Computed values

| compound | space group | case | theory | remark | result | measured |
|---|---|---|---|---|---|---|
| CuIr3Sr2 | R-3m | - | PET-OMat-S (machine-learned potential) | - | bulk modulus B 119 GPa | - |
| CrSeTe | P3m1 | - | HSE06 | - | mean density of states in a window of roughly ±0.2 eV centred on EF 0.348 states/eV per atom; near-EF spin polarization 20.39 %; largest on-site spin moment 3.136 Bohr magnetons | - |
| Si2CN4 | Aea2 | uniaxially strained by +2.4% along [100] | GFN1-xTB (tight binding) | - | calculated VBM–CBM gap 3.85 eV | - |
| PdP2O6 | Pmna | - | PBEsol | without LO-TO splitting | highest Γ-point phonon frequency 1174 cm⁻¹ | - |
| Al2GaN3 | Immm | (010)-plane biaxial strain: -1.5% | HSEsol | - | calculated VBM–CBM gap 4.10 eV | Al2GaN3 (alloy, P63mc): band gap 4.87 eV (film, optical transmittance and reflectance) |
| LaSrAsS | R3m | - | r²SCAN+D3(BJ)-ATM | - | reciprocal of the direction-averaged inverse hole effective mass 0.619 m₀ | - |
| B2 GaCo | Pm-3m | - | PET-OMAD-S (machine-learned potential) | - | Voigt–Reuss–Hill shear modulus 61.05 GPa; VRH-averaged elastic modulus E 164.7 GPa; c11 214.0 GPa; c12 165.2 GPa; c44 110.9 GPa; Poisson's ratio νH in the Hill approximation 0.349 | - |
| ordered Ga0.25Al0.75As0.25Sb0.75 | R3m | uniaxially strained by -3% along [1-100] | PBEsol | - | wavenumber of the lowest-lying optical phonon at the Brillouin zone centre (negative if imaginary) 37.51 cm⁻¹ | - |